{"compound": "rhombohedral SrRbCl₃", "space_group": "R-3", "method": "HSE06", "mass density [g/cm3]": 2.513, "avg. NN distance rNN [Å]": 2.970, "lattice parameter a [Å]": 7.702, "c-axis length [Å]": 21.57, "average nearest-neighbor distance at the 6-coordinate Sr site [Å]": 2.912}
{"compound": "tetragonal CoLuC₂", "space_group": "P4/nmm", "method": "r2SCAN", "mass density [g/cm3]": 10.04, "avg. NN distance rNN [Å]": 1.796, "lattice parameter a [Å]": 3.429, "c-axis length [Å]": 7.254, "average nearest-neighbor distance at the 4-coordinate Co site [Å]": 2.013}
{"compound": "monoclinic Sn₂CdO₂Cl₂", "space_group": "C2/m", "method": "r2SCAN+rVV10", "mass density [g/cm3]": 5.091, "avg. NN distance rNN [Å]": 2.319, "lattice parameter a [Å]": 12.55, "b-axis length [Å]": 3.650, "c-axis length [Å]": 7.993, "conventional-cell β [degrees]": 126.2}
{"compound": "orthorhombic Pd₂Co₂₀FeMn", "space_group": "Amm2", "method": "PBEsol", "mass density [g/cm3]": 9.573, "avg. NN distance rNN [Å]": 2.431, "lattice parameter a [Å]": 12.12, "b-axis length [Å]": 5.004, "c-axis length [Å]": 8.596, "average nearest-neighbor distance at the 12-coordinate Pd site [Å]": 2.523}
{"compound": "La3NiN3", "space_group": "P4/mmm", "method": "r2SCAN", "mass density [g/cm3]": 6.992, "avg. NN distance rNN [Å]": 2.247, "lattice parameter a [Å]": 3.752, "c-axis length [Å]": 8.729, "average nearest-neighbor distance at the 2-coordinate Ni site [Å]": 1.858}
{"compound": "cubic HfO2", "space_group": "Fm-3m", "lab value": "density = 10.43 g/cm³ (cubic), a = 5.08 Å (cubic fluorite)", "method": "PBEsol", "mass density [g/cm3]": 10.90, "avg. NN distance rNN [Å]": 2.184, "lattice parameter a [Å]": 5.044, "average nearest-neighbor distance at the 8-coordinate Hf site [Å]": 2.184}
{"compound": "monoclinic AgAuEu", "space_group": "C2/m", "method": "PBEsol", "mass density [g/cm3]": 11.21, "avg. NN distance rNN [Å]": 2.853, "lattice parameter a [Å]": 10.69, "b-axis length [Å]": 4.667, "c-axis length [Å]": 7.146, "conventional-cell β [degrees]": 130.6}
{"compound": "cubic FePb₂SbO₆", "space_group": "Fm-3m", "lab value": "a = 7.984 Å (300 K, powder X-ray diffraction)", "method": "r2SCAN", "remark": "not the ground state", "mass density [g/cm3]": 8.979, "avg. NN distance rNN [Å]": 2.153, "lattice parameter a [Å]": 7.984, "average nearest-neighbor distance at the 6-coordinate Sb site [Å]": 1.981}
{"compound": "orthorhombic La₃BaTe₄", "space_group": "Cmmm", "method": "r2SCAN", "mass density [g/cm3]": 6.118, "avg. NN distance rNN [Å]": 3.267, "lattice parameter a [Å]": 9.388, "b-axis length [Å]": 13.22, "c-axis length [Å]": 4.656, "average nearest-neighbor distance at the 6-coordinate Ba site [Å]": 3.383}
{"compound": "tetragonal IrNbPb₂O₆", "space_group": "P4/mmm", "system": "P4/mmm configuration, 67% heteroatomic pairs", "method": "r2SCAN", "mass density [g/cm3]": 10.15, "avg. NN distance rNN [Å]": 2.152}
{"compound": "hexagonal Fe₃SiTe₂", "space_group": "P6₃/mmc", "method": "rVV10", "mass density [g/cm3]": 6.539, "avg. NN distance rNN [Å]": 2.457, "lattice parameter a [Å]": 3.968, "c-axis length [Å]": 16.79, "average nearest-neighbor distance at the 3-coordinate Si site [Å]": 2.291}
{"compound": "monoclinic Pt₃ZrGe₂Si₂", "space_group": "Pm", "method": "PBEsol", "mass density [g/cm3]": 10.77, "avg. NN distance rNN [Å]": 2.454, "lattice parameter a [Å]": 6.260, "b-axis length [Å]": 3.772, "c-axis length [Å]": 6.339, "conventional-cell β [degrees]": 115.3}
{"compound": "trigonal Sn₃TeS₃Se₂", "space_group": "P3m1", "method": "r2SCAN+D3(BJ)", "mass density [g/cm3]": 5.332, "avg. NN distance rNN [Å]": 2.661, "lattice parameter a [Å]": 3.779, "c-axis length [Å]": 18.58, "average nearest-neighbor distance at the 6-coordinate Sn site [Å]": 2.686}
{"compound": "tetragonal Y₂Ca₂O₄IBr", "space_group": "P4mm", "method": "HSE06", "mass density [g/cm3]": 4.220, "avg. NN distance rNN [Å]": 2.487, "lattice parameter a [Å]": 4.012, "c-axis length [Å]": 25.86, "average nearest-neighbor distance at the 4-coordinate Ca site [Å]": 2.262}
{"compound": "rhombohedral Hg₆Pd", "space_group": "R-3m", "method": "r2SCAN", "mass density [g/cm3]": 10.76, "avg. NN distance rNN [Å]": 2.814, "lattice parameter a [Å]": 4.515, "c-axis length [Å]": 34.35, "mean radius of the first coordination shell around the mercury site [Å]": 3.590}
{"compound": "orthorhombic CuRuTi", "space_group": "Cmcm", "method": "PBEsol", "mass density [g/cm3]": 8.841, "avg. NN distance rNN [Å]": 2.539, "lattice parameter a [Å]": 3.117, "b-axis length [Å]": 12.79, "c-axis length [Å]": 4.005, "average nearest-neighbor distance at the 12-coordinate Ru site [Å]": 2.710}
{"compound": "trigonal SnHfSe₂Te₂", "space_group": "P3m1", "method": "r2SCAN+D3(BJ)", "mass density [g/cm3]": 6.853, "avg. NN distance rNN [Å]": 2.788, "lattice parameter a [Å]": 3.908, "c-axis length [Å]": 26.03, "average nearest-neighbor distance at the 6-coordinate Sn site [Å]": 2.819}
{"compound": "trigonal Zn₂In₂O₅", "space_group": "P-3m1", "method": "rev-vdW-DF2", "mass density [g/cm3]": 6.702, "avg. NN distance rNN [Å]": 2.144, "lattice parameter a [Å]": 3.248, "average nearest-neighbor distance at the 3-coordinate In site [Å]": 2.063}
{"compound": "cubic HfAg₃LiTe₄", "space_group": "P-43m", "method": "PBEsol", "mass density [g/cm3]": 6.500, "avg. NN distance rNN [Å]": 2.753, "lattice parameter a [Å]": 6.386, "average nearest-neighbor distance at the 4-coordinate Li site [Å]": 2.787}
{"compound": "rhombohedral ZrHf₅Se₃", "space_group": "R3", "method": "r2SCAN", "mass density [g/cm3]": 10.65, "avg. NN distance rNN [Å]": 2.743, "lattice parameter a [Å]": 6.039, "c-axis length [Å]": 18.07, "average nearest-neighbor distance at the 6-coordinate Se site [Å]": 2.749}
{"compound": "trigonal NiCo₄Rh", "space_group": "P3m1", "method": "PBEsol", "mass density [g/cm3]": 9.915, "avg. NN distance rNN [Å]": 2.448, "lattice parameter a [Å]": 2.527, "c-axis length [Å]": 12.03, "average nearest-neighbor distance at the 12-coordinate Rh site [Å]": 2.548}
{"compound": "Co2Pd3Fe4", "space_group": "C2/m", "method": "PBEsol", "mass density [g/cm3]": 9.813, "avg. NN distance rNN [Å]": 2.505, "lattice parameter a [Å]": 11.01, "b-axis length [Å]": 3.617, "c-axis length [Å]": 5.898, "conventional-cell β [degrees]": 107.9}
{"compound": "tetragonal lanthanum copper oxytelluride", "space_group": "P4/nmm", "lab value": "a = 4.181, c = 9.344 Å", "method": "r2SCAN", "mass density [g/cm3]": 7.021, "avg. NN distance rNN [Å]": 2.524, "lattice parameter a [Å]": 4.178, "c-axis length [Å]": 9.376, "average nearest-neighbor distance at the 4-coordinate Te site [Å]": 2.647}
{"compound": "tetragonal MnMg₄Se₄Te", "space_group": "I-4", "method": "HSE06", "mass density [g/cm3]": 3.580, "avg. NN distance rNN [Å]": 2.598, "lattice parameter a [Å]": 9.559, "c-axis length [Å]": 6.048, "average nearest-neighbor distance at the 4-coordinate Mg site [Å]": 2.631}
{"compound": "IrCoNi2Al4", "space_group": "Cm", "method": "r2SCAN", "mass density [g/cm3]": 8.083, "avg. NN distance rNN [Å]": 2.482, "lattice parameter a [Å]": 8.229, "b-axis length [Å]": 5.789, "c-axis length [Å]": 9.143, "conventional-cell β [degrees]": 116.0}
{"compound": "CaLa2TiO6", "space_group": "R-3", "method": "HSE06", "mass density [g/cm3]": 5.645, "avg. NN distance rNN [Å]": 2.074, "lattice parameter a [Å]": 5.849, "c-axis length [Å]": 13.75, "average nearest-neighbor distance at the 6-coordinate Ti site [Å]": 1.963}
{"compound": "monoclinic HgPb₂O₂Cl₂", "space_group": "C2/m", "method": "r2SCAN", "mass density [g/cm3]": 7.644, "avg. NN distance rNN [Å]": 2.427, "lattice parameter a [Å]": 11.90, "b-axis length [Å]": 3.928, "c-axis length [Å]": 7.977, "conventional-cell β [degrees]": 123.2}
{"compound": "hexagonal SnCuHf", "space_group": "P6₃/mmc", "method": "r2SCAN", "mass density [g/cm3]": 11.04, "avg. NN distance rNN [Å]": 2.720, "lattice parameter a [Å]": 4.452, "c-axis length [Å]": 6.323, "min. NN distance for Sn [Å]": 2.571}
{"compound": "Ta5WV4", "space_group": "P4/mmm", "method": "r2SCAN", "mass density [g/cm3]": 13.45, "avg. NN distance rNN [Å]": 2.742, "lattice parameter a [Å]": 3.176, "c-axis length [Å]": 15.82, "average nearest-neighbor distance at the 8-coordinate V site [Å]": 2.740}
{"compound": "cubic Y₄CaSrO₈", "space_group": "F-43m", "system": "(001) in-plane biaxial strain of -1.6%", "method": "r2SCAN", "mass density [g/cm3]": 4.506, "avg. NN distance rNN [Å]": 2.279, "shortest Sr nearest-neighbour distance [Å]": 2.379, "longest Sr bond length in the first coordination shell [Å]": 2.379, "ε⊥ (normal to the (001) plane) [%]": 1.944}
{"compound": "hexagonal Zr₄HgC₂Bi", "space_group": "P-6m2", "method": "r2SCAN", "mass density [g/cm3]": 8.999, "avg. NN distance rNN [Å]": 2.522, "lattice parameter a [Å]": 3.408, "c-axis length [Å]": 14.65, "average nearest-neighbor distance at the 6-coordinate Hg site [Å]": 3.120}
{"compound": "monoclinic PS₂", "space_group": "C2/m", "method": "HSE06+D3", "mass density [g/cm3]": 2.457, "avg. NN distance rNN [Å]": 2.069, "lattice parameter a [Å]": 12.30, "b-axis length [Å]": 3.515, "c-axis length [Å]": 6.576, "conventional-cell β [degrees]": 115.3}